Calculated properties

In the lab, undoped CeO2 (Fm-3m) shows an optical gap of 3.25 eV (from O 2p to Ce 4f states, at an unstated temperature, by diffuse reflectance). Calculations on oxygen-site hydrogen in ceria (cerium dioxide) (1 of 32 replaced) with hybrid DFT (HSE06) yield a calculated largest energy gap near the Fermi level of 3.226 eV, a calculated HOMO-LUMO energy gap ΔEHL of 0.000 eV, a total spin moment per cell of 1 Bohr magnetons and a largest atomic spin magnetic moment of 0.088 Bohr magnetons.
With HSE12s, we obtain for niobium-site tantalum in NbGaF₆ (P312, trigonal) (1 of 6 replaced) a calculated largest energy gap near the Fermi level of 4.959 eV and a calculated HOMO-LUMO energy gap ΔEHL of 4.959 eV.
Calculations on Cd₄STe₃ (Pmm2, orthorhombic) with r2SCAN+D3(BJ) yield a calculated largest energy gap near the Fermi level of 0.975 eV and a calculated HOMO-LUMO energy gap ΔEHL of 0.975 eV.
Calculations on HfSnS₄ (Imma, orthorhombic) with DFT (r2SCAN) yield a calculated largest energy gap near the Fermi level of 0.754 eV and a calculated HOMO-LUMO energy gap ΔEHL of 0.754 eV.
With hybrid DFT (HSE06), we obtain for a neutral gallium antisite on the boron site in In₂GaBAs₄ (Pmm2, orthorhombic) (32 atoms per supercell) a calculated largest energy gap near the Fermi level of 0.724 eV and a calculated HOMO-LUMO energy gap ΔEHL of 0.724 eV.
With DFT-PBEsol, we obtain for C substituting for N in H6AsNO4 (I-42d) (1 in 4) (remark: doubtful: the cell's symmetry or starting geometry may have kept it from a lower structure) a calculated largest energy gap near the Fermi level of 4.242 eV and a calculated HOMO-LUMO energy gap ΔEHL of 0.000 eV.
As measured, Sn2TiO4 (P42/mbc) has an optical gap of 1.5 eV (roughly, the onset of the photovoltage, at an unstated temperature, by surface photovoltage spectroscopy, on a powder). With DFT (r2SCAN), we obtain for titanium-site scandium in Sn₂TiO₄ (P4₂/mbc, tetragonal) (1 of 4 replaced) a calculated largest energy gap near the Fermi level of 1.138 eV and a calculated HOMO-LUMO energy gap ΔEHL of 0.000 eV.
When GaS (3-layer polytype, R-3m) is measured, the band gap is 2.55 eV (film, room-temperature photoluminescence). Calculations on gallium-site tellurium in gallium(II) sulfide (R3̄m, rhombohedral) (1 of 14 replaced) with HSE06+D3(BJ) yield a calculated largest energy gap near the Fermi level of 0.722 eV, a calculated HOMO-LUMO energy gap ΔEHL of 0.326 eV, a total spin moment per cell of 1 Bohr magnetons and a largest atomic spin magnetic moment of 0.362 Bohr magnetons.
Calculations on a neutral Se interstitial in CdHg5Se2Te4 (Cm) (36-atom cell) with M06-SX yield a calculated largest energy gap near the Fermi level of 0.553 eV and a calculated HOMO-LUMO energy gap ΔEHL of 0.553 eV.
Calculations on a neutral bromine vacancy in TlGeF₂Br (P1̄, triclinic) (30 atoms per supercell) with DFT (r2SCAN) yield a calculated largest energy gap near the Fermi level of 2.128 eV and a calculated HOMO-LUMO energy gap ΔEHL of 0.833 eV.
With DFT (LDA), we obtain for Mg substituting for Sc in Ra2ScSbO6 (Fm-3m) (1 in 4) a calculated largest energy gap near the Fermi level of 3.309 eV and a calculated HOMO-LUMO energy gap ΔEHL of 0.000 eV.
Experimentally, undoped HgO (Pnma) has a band gap of 2.2 eV (at an unstated temperature). Calculations on Te substituting for O in HgO (P3221) (1 in 12) with DD-RSH-CAM yield a calculated largest energy gap near the Fermi level of 2.390 eV and a calculated HOMO-LUMO energy gap ΔEHL of 2.390 eV.
With r2SCAN+rVV10, we obtain for silicon-site bismuth in Sr-hardystonite (strontium zinc silicate) (1 of 8 replaced) a calculated largest energy gap near the Fermi level of 2.578 eV and a calculated HOMO-LUMO energy gap ΔEHL of 1.140 eV.
With DD-RSH-CAM, we obtain for Ba₃Ga₃Si₂NbO₁₄ (P321, trigonal) a calculated largest energy gap near the Fermi level of 7.171 eV and a calculated HOMO-LUMO energy gap ΔEHL of 7.171 eV.
Experimentally, undoped CdP2 (P43212) has a band gap of 2.06 eV (single crystal, 300 K). Calculations on cadmium-site gold in cadmium diphosphide (Pna2₁, orthorhombic) (12.5% Au-doped) with hybrid DFT (HSE06) yield a calculated largest energy gap near the Fermi level of 1.874 eV and a calculated HOMO-LUMO energy gap ΔEHL of 0.000 eV.
Calculations on Cd₂Zn₂Se₃Te (C2, monoclinic) with DD-r2SCANH yield a calculated largest energy gap near the Fermi level of 2.060 eV and a calculated HOMO-LUMO energy gap ΔEHL of 2.060 eV.
With GW (G0W0@r2SCAN), we obtain for calcium hexafluorozirconate (Cmme, orthorhombic) a calculated largest energy gap near the Fermi level of 10.51 eV and a calculated HOMO-LUMO energy gap ΔEHL of 10.51 eV.
Calculations on a neutral nitrogen vacancy in Cs₂MgFeC₆N₆ (Fm3̄m, cubic) (32 atoms per supercell) with WC yield a calculated largest energy gap near the Fermi level of 1.915 eV and a calculated HOMO-LUMO energy gap ΔEHL of 0.171 eV.
With HSEsol, we obtain for W₃MoS₆Se₂ (P6̄m2, hexagonal) a calculated largest energy gap near the Fermi level of 0.574 eV and a calculated HOMO-LUMO energy gap ΔEHL of 0.574 eV.
As measured, undoped MgTiO3 (geikielite, R-3) has a band gap of 3.7 eV. Calculations on magnesium-site hafnium in ilmenite magnesium metatitanate (1 of 8 replaced) with DD-r2SCANH yield a calculated largest energy gap near the Fermi level of 4.259 eV, a calculated HOMO-LUMO energy gap ΔEHL of 1.004 eV, a total spin moment per cell of 2 Bohr magnetons and a largest atomic spin magnetic moment of 0.316 Bohr magnetons.
Calculations on niobium-site iridium in monoclinic aluminium niobate (25% Ir-doped) with BEEF-vdW (remark: doubtful) yield a calculated largest energy gap near the Fermi level of 0.893 eV.
With DFT (r2SCAN), we obtain for beta-CaB₂H₈ (P4₂/m, tetragonal) a calculated largest energy gap near the Fermi level of 5.687 eV and a calculated HOMO-LUMO energy gap ΔEHL of 5.687 eV.
Calculations on a neutral phosphorus antisite on the arsenic site (site 1 of 3) in In₂Al₅P₄As₃ (R3m, rhombohedral) (42 atoms per supercell) with GW (G0W0@r2SCAN) yield a calculated largest energy gap near the Fermi level of 1.389 eV and a calculated HOMO-LUMO energy gap ΔEHL of 1.389 eV.
With DFT-PBEsol, we obtain for a neutral arsenic vacancy (next to 2 Ga and 2 In) in In₃GaAl₂As₆ (Cm, monoclinic) (36 atoms per supercell) a calculated largest energy gap near the Fermi level of 0.307 eV and a calculated HOMO-LUMO energy gap ΔEHL of 0.000 eV.